{"formula": "Hg2GeSe4", "sg": "I-4", "xc": "an optimally tuned hybrid with spin-orbit coupling", "calculated energy band gap [eV]": 1.3, "lab value": "optical gap 1.17 eV (at an unstated temperature, by diffuse reflectance)"}
{"formula": "Pb2HfF8", "sg": "Pnma", "xc": "HSE06", "calculated energy band gap [eV]": 7.0}